Simulation summary

DFT (PBEsol) run on AgPbAs (P42/mmc), at 1.5 GPa finished: density of states within about 0.2 eV of the Fermi level = 0.270 states/eV per atom
DFT (r2SCAN) run on InCuAl2O4 (P-6m2) finished: bulk modulus = 176 GPa
DFT (PBEsol) run on 39R-SiC (R3m), ε_biax = +3% in the (11-20) plane, all other strains zero finished: energy relative to the unstrained cell = 31.16 meV/atom, mean in-plane stress, positive in tension = 15.48 GPa
DFT (r2SCAN) run on ordered InP0.5As0.5 (R-3m) finished: density of states within about 0.2 eV of the Fermi level = 0.530 states/eV per atom, mean Fermi velocity = 6.540 10⁵ m/s
DFT (PBE) run on Bi3ScO6 (R3) finished: volume = 16 Å³/atom
PBE+U run on In3Ru2Gd2 (Pnma) finished: lattice constant a = 18.85 Å, lattice constant b = 4.229 Å, lattice constant c = 7.872 Å
GFN1-xTB (tight binding) run on Ni2Co3Si10 (Immm) finished: volume = 14 Å³/atom
CHGNet 0.3.0 (machine-learned potential) run on chalcopyrite InCuS2, uniaxial strain ε = +1.5% along [110] finished: volume = 22 Å³/atom; vs observed: unstrained InCuS2 (I-42d): volume = 21.20 Å³/atom (diffraction)
DFT (PBEsol) run on SnTe (R-3m), on the lattice of GeTe finished: mean distance to the nearest neighbour = 2.970 Å, mean distance from the Sn site to its 6 nearest neighbours = 2.970 Å
DFT (r2SCAN) run on NiCo2Si6 (Cmcm) finished: density of states within about 0.4 eV of the Fermi level = 0.249 states/eV per atom
rev-vdW-DF2 run on Ge2Al2Te5 (P-3m1), at 1 GPa finished: change in volume = -2.499 %
PET-OMat-S (machine-learned potential) run on Ru2SnPb3O9 (P4/mmm), ε_biax = +2% in the (100) plane, all other strains zero finished: energy relative to the unstrained cell = 10.94 meV/atom, mean in-plane stress, positive in tension = 6.237 GPa